Simulation summary

We ran PBEsol on CsMnOsO6 (P312) and found that its net magnetization is 0.38 Bohr magnetons per atom. When In2Al2PSb3 (P-4m2, no. 115) is calculated with r2SCAN, the polycrystalline shear wave velocity is 2.515 km/s and the Debye temperature (elastic) is 268.5 K. We ran rev-vdW-DF2 on tantalum sulfide (Ta5S8) (C2/m, no. 12) (at 6 GPa) and found that its DOS within ~0.4 eV of EF is 0.339 states/eV per atom. We ran AM05 on intermetallic PtTi7 (Fm-3m, no. 225) (remark: doubtful: it includes the strain energy of another functional's geometry) and found that its E_form is -0.15 eV atom⁻¹. We ran HSE06 on chalcopyrite ZnSnAs2 (+1.5% biaxial strain in the (001) plane, other dimensions held) and found that its computed electronic band gap is 0.50 eV. When unstrained ZnSnAs2 (I-42d) is measured, the band gap is 0.75 eV. When Hg2Zn3SSe4 (R3m, no. 160) is calculated with Stillinger-Weber (force field), the lowest zone-centre optic mode frequency (negative when imaginary) is 30.62 cm-1. When NbMn2O6 (C2/m) is calculated with rVV10, the net magnetization is 0.57 Bohr magnetons per atom. We ran GFN1-xTB (tight binding) on Magnéli phase Ti9O17 (-2% biaxial strain in the (010) plane) and found that its V/N is 9.1 Å^3/atom. As measured, unstrained Ti9O17 (P-1) has a volume of 10.53 Å³/atom (diffraction).